With GGA-PBEsol, we obtain for BaSnZr2O6 (#123) a ρ of 6.177 g/cc, a mean NN distance of 2.244 Å, a lattice parameter along the a axis of 4.158 Å, a lattice parameter c of 8.310 Å and a mean Zr-site bond distance (CN = 6) of 2.079 Å.
With GGA-PBEsol, we obtain for MnZn3 (Pm-3m) (remark: not the ground state) a ρ of 8.051 g/cc, a mean NN distance of 2.636 Å, a lattice parameter along the a axis of 3.727 Å and a mean Zn-site bond distance (CN = 12) of 2.636 Å. Measurements on it find a = 3.86 Å (diffraction).
Calculations on NiSc (#221) (-1.5% isotropic strain within the (001) plane) with r2SCAN meta-GGA yield a ρ of 5.597 g/cc, a mean NN distance of 2.714 Å, a shortest Sc–neighbor distance in the first coordination shell of 2.714 Å, a first-shell Sc bond distance (max.) of 2.714 Å and a lattice strain perpendicular to the (001) planes of 1.350 %.
Calculations on NbNiSi2 (Pmm2) with GGA-PBEsol yield a ρ of 6.350 g/cc, a mean NN distance of 2.411 Å, a lattice parameter along the a axis of 3.548 Å, a unit-cell parameter b of 13.18 Å, a lattice parameter c of 4.649 Å and an average Nb-site bond length (first coordination sphere) of 2.788 Å.
Calculations on YGe2TaO8 (I-4m2) with GGA-PBE yield a ρ of 6.159 g/cc, a mean NN distance of 1.837 Å, a lattice parameter along the a axis of 6.833 Å, a lattice parameter c of 6.272 Å and a mean Ge-site bond distance (CN = 4) of 1.771 Å.
Calculations on W3TiS5Se3 (P3m1) with rev-vdW-DF2 yield a ρ of 7.195 g/cc, a mean NN distance of 2.461 Å, a lattice parameter along the a axis of 3.250 Å, a lattice parameter c of 25.15 Å and a mean Ti-site bond distance (CN = 6) of 2.468 Å.
With GGA-PBE, we obtain for Y3NbO7 (#65) a ρ of 5.211 g/cc, a mean NN distance of 2.103 Å, a lattice parameter along the a axis of 7.410 Å, a unit-cell parameter b of 10.61 Å, a lattice parameter c of 3.824 Å and an average Y-site bond length (first coordination sphere) of 2.378 Å.
Calculations on SnCN2H5Br3 (#38) with GGA-PBEsol yield a ρ of 3.207 g/cc, a mean NN distance of 1.614 Å, a lattice parameter along the a axis of 6.109 Å, a unit-cell parameter b of 8.350 Å, a lattice parameter c of 8.193 Å and an average Br-site bond length (first coordination sphere) of 2.912 Å.
Calculations on Ba2TiNbS6 (#164) with GGA-PBEsol yield a ρ of 4.510 g/cc, a mean NN distance of 2.621 Å, a lattice parameter along the a axis of 6.741 Å, a lattice parameter c of 5.686 Å and a mean Nb-site bond distance (CN = 6) of 2.452 Å.
With GGA-PBEsol, we obtain for InAg3O2 (Cmme) a ρ of 7.245 g/cc, a mean NN distance of 2.090 Å, a lattice parameter along the a axis of 6.138 Å, a unit-cell parameter b of 7.997 Å, a lattice parameter c of 8.786 Å and a mean Ag-site bond distance (CN = 2) of 2.062 Å.
With GGA-PBEsol, we obtain for L10 CoPt (#123) (↑↓↑↓ spin stacking of (100) planes) a ρ of 16.45 g/cc and a mean NN distance of 2.610 Å. When CoPt (phase not stated) is measured, the density is 15.7 g/cm³ (X-ray density).
Calculations on RePdAs (#157) with GGA-PBE yield a ρ of 12.97 g/cc, a mean NN distance of 2.455 Å and a lattice parameter along the a axis of 6.202 Å.